{"compound": "tetragonal KAgTe", "space_group": "P4/nmm", "method": "HSE06", "volume [Å³/atom]": 31.0}
{"compound": "tetragonal Si₄C₃Ge", "space_group": "I4̄2m", "system": "-0.8% uniaxial strain along [001]", "method": "r²SCAN", "volume [Å³/atom]": 12.5}
{"compound": "tetragonal SiGe", "space_group": "P4̄m2", "system": "+2% uniaxial strain along [100]", "method": "GFN1-xTB (tight binding)", "volume [Å³/atom]": 23.3}
{"compound": "rhombohedral Sr₃Zn₃Bi₂AsH₃", "space_group": "R3", "method": "LDA+U", "volume [Å³/atom]": 19.6}
{"compound": "tetragonal Sn₅C₃Ge₂", "space_group": "I4̄m2", "method": "HSE06", "volume [Å³/atom]": 20.3}
{"compound": "trigonal Ga₅AlPN₅", "space_group": "P3m1", "method": "r²SCAN+SOC", "volume [Å³/atom]": 12.5}
{"compound": "cubic BaY₃Pd", "space_group": "Pm3̄m", "method": "PET-OMat-S (machine-learned potential)", "volume [Å³/atom]": 35.3}
{"compound": "Ca4Sc2Ga4O13", "space_group": "I-42m", "method": "PBEsol", "volume [Å³/atom]": 16.3}
{"compound": "WP2", "space_group": "C2/m", "system": "-3% biaxial strain in the (100) plane", "lab value": "unstrained WP2 (C2/m): volume = 14.60 Å³/atom (diffraction)", "method": "PET-OMat-S (machine-learned potential)", "volume [Å³/atom]": 14.3}
{"compound": "LiNbCoAl", "space_group": "F-43m", "method": "LDA", "volume [Å³/atom]": 12.5}
{"compound": "rhombohedral W₂CoIr₃", "space_group": "R3̄m", "method": "SevenNet-0 (machine-learned potential)", "remark": "not the ground state", "volume [Å³/atom]": 14.9}
{"compound": "monoclinic Bi₄SOSe₂Cl₄", "space_group": "Cm", "system": "+4.5% uniaxial strain along [001]", "method": "PET-OMat-S+D3(BJ) (machine-learned potential)", "volume [Å³/atom]": 26.6}
{"compound": "MnCo5P", "space_group": "P4/mmm", "method": "HSE06", "remark": "doubtful", "volume [Å³/atom]": 12.6}
{"compound": "orthorhombic CaLaNi₂Si₄", "space_group": "Amm2", "system": "at 2 GPa", "method": "PBEsol", "volume [Å³/atom]": 16.7}
{"compound": "tetragonal Co₄Al₃GaGe₄", "space_group": "I4mm", "method": "AM05", "volume [Å³/atom]": 13.9}
{"compound": "Ti3NbPdPt", "space_group": "I4/mmm", "method": "r²SCAN", "volume [Å³/atom]": 16.1}
{"compound": "orthorhombic GaAl₃P₂As₂", "space_group": "Amm2", "method": "TM", "volume [Å³/atom]": 21.4}
{"compound": "AsSeCl", "space_group": "P3m1", "method": "rVV10", "volume [Å³/atom]": 24.6}
{"compound": "L12 CrPt₃", "lab value": "volume = 14.52 Å³/atom (diffraction)", "method": "LAK", "volume [Å³/atom]": 15.4}
{"compound": "rock-salt InSe", "space_group": "Fm-3m", "system": "+1.5% biaxial strain in the (001) plane", "method": "r²SCAN", "remark": "doubtful: the k-mesh, or the interpolation on it, may be too coarse", "volume [Å³/atom]": 25.5}
{"compound": "TiTa2C3", "space_group": "Immm", "method": "TM", "volume [Å³/atom]": 10.7}
{"compound": "trigonal SnGe₈Si₃", "space_group": "P3m1", "method": "PBEsol", "volume [Å³/atom]": 22.9}
{"compound": "HfW2N", "space_group": "Cmmm", "method": "BLYP", "volume [Å³/atom]": 15.3}
{"compound": "rhombohedral In₅Ga₂P₅As₂", "space_group": "R3m", "system": "at 3 GPa", "method": "SevenNet-0 (machine-learned potential)", "volume [Å³/atom]": 24.4}